Simulation summary

## rhombohedral BiFeO3 (space group R3c), -2% biaxial strain in the (10-10) plane
HSE06 results
calculated smallest direct gap: 3.469 eV
largest spin moment on one atom: 4.052 μB
energy relative to the unstrained cell: 4.353 meV/atom
mean in-plane stress, positive in tension: -2.818 GPa
experimental value: BiFeO3 (R3c): ordered moment = 3.9 μB (for Fe, give or take 0.2, including the spin that spreads onto neighbouring oxygen, at 5 K, by inelastic neutron scattering, on a single crystal)

## PtRbO6Cl (space group P312)
HSE06 results
calculated smallest direct gap: 3.580 eV

## α-GeTe (space group R3m), at 1.5 GPa
PBE0 results
calculated smallest direct gap: 1.505 eV

## zinc telluride (space group F-43m), uniaxial strain ∥ [110]: +1.2%
PBEsol results
calculated smallest direct gap: 1.204 eV
experimental value: unstrained ZnTe (F-43m): band gap = 2.39 eV (2 K)

## AlGa5P5As (space group P3m1)
HSE06 results
calculated smallest direct gap: 2.046 eV

## magnesium peroxide (space group Pa-3), (001) biaxial strain, ε∥ = -4.5%, ε⊥ = 0
HSE06 results
calculated smallest direct gap: 7.009 eV
energy relative to the unstrained cell: 46.68 meV/atom
mean in-plane stress, positive in tension: -19.67 GPa
experimental value: MgO2 (Pa-3): optical gap = 4.41 eV (nanostructure, UV-Vis absorption)

## Cs4RbCuO2Se (space group P4/mmm)
DD-r2SCANH+SOC results
calculated smallest direct gap: 3.290 eV

## wurtzite beryllia (space group P63mc)
DD-RSH-CAM results
calculated smallest direct gap: 11.70 eV
experimental value: band gap = 10.6 eV (wurtzite)

## WCo2Si3 (space group P-4m2)
PBEsol results
remark: doubtful: the gap is so narrow that the bands may be crossed or inverted
calculated smallest direct gap: 0.499 eV

## PoGa2S4 (space group I4/m), +3.6% equibiaxial strain in (001)
HSE06 results
calculated smallest direct gap: 2.735 eV

## TiCu2Ag2S4 (space group I-42m)
MS-PBEl results
calculated smallest direct gap: 1.965 eV

## zinc-blende gallium antimonide (space group F-43m), at 2 gigapascals
HSE06 results
calculated smallest direct gap: 0.981 eV
experimental value: GaSb (zincblende, F-43m) at ambient pressure: band gap = 0.7 eV (300 K)